Computed values

1. HfSiO4 (I41/amd), -1.5% uniaxial strain along [110]: DFT (PBEsol) V/N 10.6 Å³ per atom; vs observed: unstrained HfSiO4 (I41/amd): volume = 10.73 Å³/atom (diffraction)
2. FeCo4Pt (P6/mmm, no. 191): r2SCAN-L (remark: doubtful: it includes the strain energy of another functional's geometry) heat of formation -0.02 eV/atom